Simulation summary

When wurtzite zinc telluride is calculated with DFT (PBEsol), the incompressibility is 50 GPa. In the lab, ZnTe (zincblende, F-43m) shows a bulk modulus of 51 GPa.
When In5SbTe9 in P31m is calculated with HSE03, the calculated band gap E_g is 0.00 eV.
When cubic PbZrO3 in Pm-3m is calculated with LDA+U (remark: doubtful), the harmonic mean of the directional hole effective masses is 1.587 m_e.
When NiAg2CuIn2 in P3m1 is calculated with hybrid DFT (HSE06), the mean density of states in a window of roughly ±0.2 eV centred on E_F is 0.253 states/eV per atom.
We ran PET-OMAD-S (machine-learned potential) on tetragonal Nb3ZnIn2 in P4/mmm (P = 12 GPa) and found that its V/N is 16.6 Å^3/atom.
We ran GW (G₀W₀@HSE06) on rhombohedral lithium azide in R-3m and found that its calculated band gap E_g is 7.38 eV.
We ran DFT (LDA) on triclinic Rb2Sb2TeSe3 in P1 and found that its m_e* is 0.47 m_e.
When TaCo5 in P-62m is calculated with SevenNet-l3i5 (machine-learned potential), the single-crystal elastic constant C44 is 68.30 GPa, the isotropic Poisson ratio (VRH) is 0.382, the speed of sound (longitudinal, polycrystalline) is 4.850 km s⁻¹, the transverse sound velocity v_t of the polycrystalline aggregate is 2.118 km s⁻¹ and the Θ_D (elastic) is 313.1 K.
When tetragonal Al3BiTe2 in I4/mmm (lattice parameters set to In3BiTe2 values) is calculated with DFT (r2SCAN), the avg. NN distance r_NN is 3.000 Å and the average nearest-neighbor distance at the 6-coordinate Al site is 3.122 Å.
When MoCoPd2 in P4/mmm is calculated with PBEsol+DMFT, the largest paramagnetic-state d-shell local moment at long times is 0.584 μ_B, the highest instantaneous on-site magnetic moment of the d electrons is 1.911 μ_B and the quasiparticle mass enhancement factor m*/m_b is 1.452.
We ran hybrid DFT (HSE06) on TaMn4Au in F-43m (remark: doubtful) and found that its Hill shear modulus is 57.95 GPa, its polycrystalline Young's modulus (Hill) is 144.2 GPa, its single-crystal elastic constant C11 is 155.7 GPa, its single-crystal elastic constant C12 is 63.21 GPa, its single-crystal elastic constant C44 is 67.38 GPa and its isotropic Poisson ratio (VRH) is 0.244.
When tetragonal LaBi2O4Cl in P4/mmm (under biaxial strain of +0.5% in the (001) plane) is calculated with HISS, the calculated minimum vertical band gap is 3.174 eV, the harmonic mean of the directional hole effective masses is 0.912 m_e and the median optical transition energy is 8.017 eV. In the lab, unstrained LaBi2O4Cl (P21/c) shows a band gap of 2.79 eV (powder, optical absorption edge).
When orthorhombic SrTaNO2 in Pmc21 (uniaxial strain ε = +2% along [010]) is calculated with WC, the harmonic mean of the directional hole effective masses is 0.700 m_e.
We ran DFT (PBEsol) on tetragonal MgCu2HfTe4 in I-42m and found that its lowest optical-branch frequency at the BZ center (negative for an imaginary mode) is 39.66 cm⁻¹.
We ran SCAN on a sheet of WMoO6 (+1% biaxial strain in its plane) (remark: doubtful) and found that its CBM depth below vacuum is 7.43 eV.
We ran HSE06+D3(BJ) on monoclinic SbSe2 in C2/m (remark: doubtful: it includes the strain energy of another functional's geometry) and found that its formation energy from the elements is -0.22 eV per atom.